Calculated properties

| crystal | symmetry | case | measured | functional | remark | result |
|---|---|---|---|---|---|---|
| rhombohedral SrCaMgN6C6O6 | #146 | - | - | HSE06 | - | mean atomic volume 10 Å3/atom |
| CdHe2SnF6 | Fm-3m | - | - | HSE06 | - | theoretical energy band gap 6.2 eV |
| trigonal SrSWO6 | #143 | - | - | r2SCAN | - | lowest optical phonon frequency at Γ (imaginary shown as negative) 77.11 cm^-1 |
| Ca3MgCu2 | P4/mmm | +1% biaxial strain in the (100) plane | - | BEEF-vdW | - | D(E) averaged from about 0.2 eV below to about 0.2 eV above E_F 0.859 states/eV per atom; ΔE vs. the undeformed cell 0.622 meV atom⁻¹; mean in-plane normal stress in the tension-positive convention 0.504 GPa |
| wakefieldite (YVO4) | - | - | C44 = 48.3 GPa; YVO4 (I41/amd): Poisson's ratio = 0.33 (single crystal, Nd-doped) | r2SCAN | - | single-crystal elastic constant C44 49.98 GPa; Poisson's ratio (Voigt–Reuss–Hill average) 0.332; longitudinal sound speed in the polycrystalline material 7.076 km/s; polycrystalline shear wave velocity 3.552 km/s; θ_D from elastic constants 500.1 K |
| monoclinic Re2S3Se | #6 | - | - | HSE06+D3(BJ) | doubtful | theoretical energy band gap 0.5 eV |
| orthorhombic MgZn2Se2Te | #44 | - | - | SCAN0 | - | mean atomic volume 25 Å3/atom |
| In4AsSb3 | Pmm2 | +1% biaxial strain in the (001) plane | - | r2SCAN | - | longest Sb bond length in the first coordination shell 2.865 Å; lattice strain perpendicular to the (001) planes -1.165 % |
| tetragonal VNb2 | #139 | fixed VW2 cell | - | PBEsol+DMFT | - | maximum long-time d-shell magnetic moment in the paramagnetic phase 0.310 μ_B; maximum equal-time d-shell moment 1.858 μ_B; quasiparticle mass renormalisation 1.199 |
| InWN3 | R3c | - | - | r2SCAN | - | lowest optical phonon frequency at Γ (imaginary shown as negative) 130.5 cm^-1; average high-frequency dielectric constant 9.950; n_∞ (orientational average) 3.154; optical anisotropy Δn (n_e − n_o) -0.557 |
| trigonal Cd6S5Se | #156 | - | - | PET-MAD-S 1.6 (machine-learned potential) | - | lowest optical phonon frequency at Γ (imaginary shown as negative) 22.23 cm^-1; isotropic average of the lattice thermal conductivity tensor at room temperature 5.588 W/(m K); κ_ph(300 K) perpendicular to the c axis 5.777 W/(m K); phonon thermal conductivity along the c-axis at room temperature 5.209 W/(m K); mean κ_lat of the monoisotopic crystal at room temperature 5.767 W/(m K) |
| H2Cl3 | Fdd2 | - | - | HSE06+D3(BJ) | doubtful: it relaxed to a cell whose proportions differ from the given one's by over 8% | D(E) averaged from about 0.2 eV below to about 0.2 eV above E_F 0.330 states/eV per atom |
| tetragonal CrPt2Pd | #123 | - | - | PBEsol | - | E_f -0.2 eV atom⁻¹ |
| Cu2Si | Immm | - | - | LDA | - | lowest optical phonon frequency at Γ (imaginary shown as negative) 147.4 cm^-1 |
| tetragonal LiBaScAs2 | #119 | - | - | r2SCAN | - | hole conductivity effective mass (directional harmonic mean) 0.628 mₑ |
| tetragonal Ba2NaAuO4 | #123 | - | - | HSE06 | - | incompressibility 83 GPa |